Calculated properties

| formula | symmetry | system | experimental value | method | remark | result |
|---|---|---|---|---|---|---|
| NbTa$_{2}$TiC$_{4}$ | No. 160 | Ag on the Ti site, 1 in 4 | - | DFT-PBE | - | density of states within about 0.4 eV of the Fermi level 0.366 states/eV per atom |
| VTiO$_{4}$(100) slab | No. 65 | 12.9 Å film | - | DFT-PBEsol | - | mean distance to the nearest neighbour 1.832 Å; distance between the film's outermost nuclei 12.55 Å; shortest distance between two atoms 1.736 Å |
| NbBSi$_{2}$(11$\bar{2}$0) slab | No. 160 | 4.7 Å film | - | DFT-PBE | - | density of states within about 0.2 eV of the Fermi level 0.481 states/eV per atom |
| NiZr | - | film with its surfaces parallel to the (001) planes, about 8 Å thick, with Si for the outermost Ni | - | DFT-PBE | - | mean distance to the nearest neighbour 2.592 Å; height between the outermost atoms 6.268 Å; distance from a replaced site to the nearest atom of the rest of the film 2.532 Å |
| Al$_{4}$P$_{3}$As(11$\bar{2}$0) slab | No. 160 | 3.9 Å film | - | DFT-PBEsol | - | mean distance to the nearest neighbour 2.311 Å; distance between the film's outermost nuclei 2.609 Å; shortest distance between two atoms 2.293 Å |
| HfVO4 | P21 | (001) surface, 5.0 Å film | - | PET-OMat-S+D3(BJ) (machine-learned potential) | - | surface energy 2.66 J/m2 |
| NbTaLi$_{2}$O$_{6}$ | No. 148 | - | - | DFT-PBE | - | mean electron mass 0.63 m_e |
| wurtzite InSb | - | - | InSb (F-43m): volume = 33.85 Å³/atom (diffraction) | PET-MAD-S 1.6 (machine-learned potential) | - | volume 35.0 Å³/atom |
| MoB-type WB(110) slab | - | 6.7 Å film | - | DFT-r2SCAN | - | density of states within about 0.4 eV of the Fermi level 0.412 states/eV per atom |
| HfTi | C2/m | - | - | DFT-PBE | doubtful: it includes the strain energy of another functional's geometry | energy of formation 0.05 eV/atom |
| Zr$_{3}$HfPb$_{4}$S$_{12}$ | No. 6 | - | - | PET-OMAD-S+D3(BJ) (machine-learned potential) | - | transverse speed of sound in a polycrystal 2.101 km/s; elastic Debye temperature 249.2 K |
| monoclinic CoGe(100) slab | - | 5.7 Å film | - | DFT-PBE | doubtful: it includes the strain energy of another functional's geometry | surface energy 1.67 J/m2 |
| Hf$_{5}$C$_{3}$N$_{2}$ | No. 166 | neutral C monovacancy (site 2 of 2), 30-atom cell, from the pure elements | - | DFT-PBE | doubtful: it relaxed to a cell whose proportions differ from the given one's by over 8% | defect formation energy 1.35 eV |
| Cr$_{2}$F$_{5}$ | No. 15 | neutral Cr monovacancy (4-fold site), 28-atom cell, Cr-rich | - | DFT-r2SCAN | doubtful | defect formation energy 2.59 eV |
| NiPtSi$_{2}$(110) slab | No. 26 | 8.8 Å film | - | DFT-r2SCAN | - | work function 4.87 eV |
| ZnMg$_{3}$O$_{4}$(110) slab | No. 123 | 4.3 Å film | - | DFT-HSE06 | - | electron affinity 2.24 eV |
| ZrHfO$_{4}$(100) slab | No. 65 | 6.8 Å film | - | DFT-r2SCAN | - | calculated smallest direct gap 4.574 eV |
| GaAlCdSe$_{4}$ | No. 82 | - | - | DFT-r2SCAN | doubtful | hole mass (harmonic mean over directions) 0.414 m_e |
| rhombohedral BiI3 | R-3 | sheet, 1 layer | - | MACE-MPA-0+D3(BJ) (machine-learned potential) | - | energy of formation -0.76 eV/atom |
| FeCo2Se4 | C2/m | (001) surface, 10.7 Å film | - | DFT-PBE | - | density of states within about 0.2 eV of the Fermi level 0.893 states/eV per atom; spin polarisation near the Fermi level -19.15 %; largest spin moment on one atom 1.534 μB |
| CaMg3F8 | Pm-3m | - | - | DFT (LDA) | - | volume 10.5 Å³/atom |
| HfSeTe | - | neutral Te on the Se site in a sheet, 36-atom cell, from the pure elements | - | DFT-PBEsol | - | defect formation energy 0.83 eV |
| CrTiSe$_{2}$ | No. 164 | - | - | PET-OMat-S (machine-learned potential) | - | lowest optical phonon at the zone centre (negative if imaginary) 158.9 cm⁻¹ |
| Ti(110) slab | No. 225 | 5.7 Å film | Ti (phase not stated): mean surface energy = 1.7 J/m² (high temperature, printed temperature unit doubtful) | rev-vdW-DF2 | doubtful: it includes the strain energy of another functional's geometry | surface energy 2.09 J/m2 |
| MgSn$_{3}$O$_{4}$ | No. 38 | - | - | PBE+D3(BJ) | - | hole mass (harmonic mean over directions) 0.884 m_e |
| ZnMgO$_{2}$ | No. 166 | - | Mg0.5Zn0.5O (alloy): band gap = 4.5 eV (film) | HSE06@PBE | - | calculated band gap 4.17 eV |
| Pb$_{6}$S$_{5}$Se | No. 164 | - | - | PET-OMat-S (machine-learned potential) | - | elastic constant C44 40.35 GPa; Poisson's ratio (Hill average) 0.272; longitudinal speed of sound in a polycrystal 3.323 km/s; transverse speed of sound in a polycrystal 1.859 km/s; elastic Debye temperature 204.0 K |
| NiAs-type MgTe | P63/mmc | (10-10) surface, 11.0 Å film | - | DFT-PBE | - | ionization energy 5.67 eV |
| PtCo$_{4}$Fe$_{5}$ | No. 123 | Ni on the Co site (13-fold site), 12.5% Ni | - | DFT-PBE | - | density of states within about 0.4 eV of the Fermi level 0.761 states/eV per atom; spin polarisation near the Fermi level -57.75 %; net spin moment of the cell 41.44 μB; largest spin moment on one atom 2.916 μB |
| Si2CGe | Cm | Sb substituting for Ge (site 3 of 4), 1 in 8 | - | DFT-PBE | - | substitution energy 1.64 eV |
| SnSi$_{5}$C$_{4}$Ge$_{2}$ | No. 1 | neutral Si monovacancy (site 2 of 5), 24-atom cell | - | DFT-PBEsol | - | mean outward shift of the defect site's first shell of neighbours -0.460 Å; largest shift of a host atom 1.877 Å |
| BaCO$_{3}$(001) slab | No. 62 | 13.3 Å film | - | PBE+D3(BJ) | - | surface energy 0.67 J/m2 |